DFT results

With r²SCAN+rVV10, we obtain for TiBa3S5 [I4/mcm] an electron density-of-states effective mass of 2.3 m₀, a conduction-band effective DOS at 300 K of 8.9e+19 per cm³, an energy offset of the second conduction band from the first of 0.24 eV, a valence-band hole effective mass of 0.74 m₀, an effective hole mass for density of states calculations of 0.88 m₀ and a N_V (300 K) of 2.1e+19 per cm³.
With r²SCAN, we obtain for Ba6Mg5Zn [Cmmm] a formation energy per atom of -0.06 eV/atom.
Calculations on Ga2ZnTeSe3 [P1] with r²SCAN+rVV10 yield a number of electrons in occupied 3d states per Zn atom of 10, a band center ε_3d − E_VBM of occupied Zn states of -6.73 eV, a number of electrons in occupied 4s states per Ga atom of 1.1, a band center ε_4s − E_VBM of occupied Ga states of -7.22 eV, a number of electrons in occupied 4p states per Ga atom of 1.8 and a number of electrons in occupied 5s states per Te atom of 1.7.
Calculations on beta-mercury sulfide with GW (G0W0@HSE06) yield a calculated direct band gap of 0.48 eV, a QP renormalization factor Z_VBM of 0.71 and a Z factor at the conduction band edge of 0.75. In the lab, HgS (F-43m) shows an optical gap of 0.54 eV (film, absorption edge from transmission and reflection).